{"compound": "InGa6As7", "space_group": "I-4m2, No. 119", "system": "In_Ga× defect (site 3 of 3), pure-element reservoirs, 28-atom supercell", "method": "PET-OMat-S+D3(BJ) (machine-learned potential)", "formation enthalpy [eV]": 0.4}
{"compound": "Mo2SSe2Te", "space_group": "P-6m2, No. 187", "method": "r2SCAN+rVV10", "theoretical largest energy gap near the Fermi level [eV]": 0.209, "theoretical E_gap (HOMO-LUMO) [eV]": 0.209}
{"compound": "InGaNb2O8", "space_group": "P2, No. 3", "method": "DFT-r2SCAN", "ΘD (elastic) [K]": 506.4}
{"compound": "ScPd7P2", "space_group": "I4/mmm, No. 139", "system": "V_Pd× defect (4-fold site), pure-element reservoirs, 30-atom supercell", "method": "DFT-r2SCAN", "formation enthalpy [eV]": 1.1}
{"compound": "IrZnIn2(0001)", "space_group": "P6_3/mmc, No. 194", "system": "film 8.6 angstroms in thickness", "method": "DFT-r2SCAN", "WF [eV]": 3.8}
{"compound": "RaMoF6", "space_group": "R-3m, No. 166", "method": "DFT-r2SCAN", "remark": "doubtful: the cells may differ in a second way, such as a distortion that only some of them made, so their differences needn't come from the stated change", "cell length a [Å]": 7.656, "lattice constant c [Å]": 7.452}
{"compound": "WMn2", "space_group": "P6_3/mmc, No. 194", "system": "Co_Mn defect (site 1 of 2), x_Co = 12.5%", "method": "DFT-PBEsol", "DOS near EF (about ±0.4 eV) [states/eV per atom]": 1.087}
{"compound": "face-centered cubic Rh", "system": "V_Rh× defect, pure-element reservoirs, 27-atom supercell", "method": "MACE-MPA-0 (machine-learned potential)", "formation enthalpy [eV]": 1.9, "experimental value": "Rh (Fm-3m): vacancy formation energy 1.71 eV"}
{"compound": "LaRuGe", "space_group": "P4/nmm, No. 129", "system": "H_i× defect, cell size N_atoms = 24", "method": "DFT (LDA)", "DOS near EF (about ±0.4 eV) [states/eV per atom]": 0.666}
{"compound": "La2InBi5", "space_group": "Cmmm, No. 65", "system": "Ag_In defect, 1 in every 4 substituted", "method": "PET-OMat-S (machine-learned potential)", "substitution energy E_sub [eV]": 0.3}
{"compound": "Fe8Co2Si", "space_group": "C2/m", "system": "(100) surface, 6.9 Å film", "method": "HISS", "DOS near EF (about ±0.2 eV) [states/eV per atom]": 0.237, "spin polarization around the Fermi energy [%]": -37.61, "maximum site-projected spin moment [Bohr magnetons]": 3.265}
{"compound": "anti-B-sesquioxide-type Mg3N2", "method": "DFT-HSE06", "theoretical largest energy gap near the Fermi level [eV]": 2.664, "theoretical E_gap (HOMO-LUMO) [eV]": 2.664, "experimental value": "Mg3N2 (Ia-3): band gap 2.8 eV"}